First-principles data

rev-vdW-DF2 gives Mn$_2$Ta Laves phase a ΔE$_f$ of -0.27 eV atom⁻¹. In the lab, it shows a formation enthalpy of -43 kJ/mol (give or take 0.026, by direct synthesis calorimetry).
RPBE gives lithium nitrate (R$\bar{3}$c) a ΔE$_f$ of -0.82 eV atom⁻¹. Experimentally, it has a formation enthalpy of -115.47 kcal/mol, or -1.0015 eV/atom (298 K).
PET-OMATPES (a learned potential that was trained on r2SCAN), at its own relaxed structure and not DFT's predicts that LaPO4 (P21/c) has a ΔE$_f$ of -3.30 eV atom⁻¹. When it is measured, the formation enthalpy is -1994 kJ/mol, or -3.445 eV/atom (powder, 298 K, oxide melt solution calorimetry).
HSE06+D3 gives boron antimonide (F$\bar{4}$3m) a ΔE$_f$ of 0.28 eV atom⁻¹.
optB86b-vdW gives HoIr (Pm$\bar{3}$m) a ΔE$_f$ of -0.89 eV atom⁻¹. Experiment gives it a formation enthalpy of -161 kJ/mol, or -0.836 eV/atom (298 K, high temperature calorimetry).
SCAN predicts that HI$_3$O$_9$Sr (P2$_1$/c) has a ΔE$_f$ of -0.97 eV atom⁻¹.
optB86b-vdW predicts that hexagonal lanthanum(III) bromide (P6$_3$/m) has a ΔE$_f$ of -2.07 eV atom⁻¹. When it is measured, the formation enthalpy is -907.3 kJ/mol (powder, 298.15 K, solution calorimetry in HCl).
optB86b-vdW predicts that AgZr$_2$ (I4/mmm) has a ΔE$_f$ of -0.12 eV atom⁻¹.
r2SCAN+D3 predicts that Eu$_3$In$_2$P$_4$ (Pnnm) has a ΔE$_f$ of -1.06 eV atom⁻¹.
BEEF-vdW predicts that scheelite-type PWO has a ΔE$_f$ of -1.98 eV atom⁻¹. In experiments on it, the formation enthalpy is -268.1 kcal/mol (stolzite).
B3LYP predicts that TlCuSe2 (I-42d) has a ΔE$_f$ of -0.34 eV atom⁻¹. Experimentally, it has a formation enthalpy of -97.22 kJ/mol (298 K, EMF with liquid electrolyte).
RPA predicts that siderite (ferrous carbonate) (lattice parameters and atomic positions from r2SCAN+U) (remark: from ferromagnetic bcc Fe and O₂ molecules) has a ΔE$_f$ of -1.50 eV atom⁻¹. Experiment gives it a formation enthalpy of -740.6 kJ/mol (298 K).
GGA-PBEsol predicts that CeCoIn$_5$ (P4/mmm) has a ΔE$_f$ of -0.28 eV atom⁻¹.
RPBE predicts that marcasite-type ruthenium diarsenide has a ΔE$_f$ of -0.31 eV atom⁻¹.
B3LYP gives CsGdTe$_3$Zn (Cmcm) a ΔE$_f$ of -1.34 eV atom⁻¹.
RPBE predicts that B$_{11}$Li$_6$O$_{22}$Rb$_5$ (C2) has a ΔE$_f$ of -2.22 eV atom⁻¹.
SCAN gives C15 HoIr$_2$ a ΔE$_f$ of -0.98 eV atom⁻¹.
SCAN predicts that livingstonite (HgS$_8$Sb$_4$) has a ΔE$_f$ of -0.23 eV atom⁻¹.
HSE gives IrSe2 (Pnma) a ΔE$_f$ of -0.49 eV atom⁻¹.
optB86b-vdW gives MnPt (P4/mmm) a ΔE$_f$ of -0.47 eV atom⁻¹.
LAK gives β-LiAl (Fd-3m) a ΔE$_f$ of -0.19 eV atom⁻¹. Experimentally, LiAl (Fd-3m) has a formation enthalpy of -48.1 kJ/mol, or -0.249 eV/atom (298 K).
revPBE predicts that beta-pyrochlore KO$_6$Os$_2$ has a ΔE$_f$ of -1.08 eV atom⁻¹.
RPBE predicts that B2 CoTi (Pm$\bar{3}$m) has a ΔE$_f$ of -0.39 eV atom⁻¹. In experiments on it, the formation enthalpy is -82.6 kJ/mol (298 K, direct synthesis calorimetry).
optB86b-vdW predicts that Ag$_7$P$_3$PbS$_{12}$ (P2$_1$/c) has a ΔE$_f$ of -0.23 eV atom⁻¹.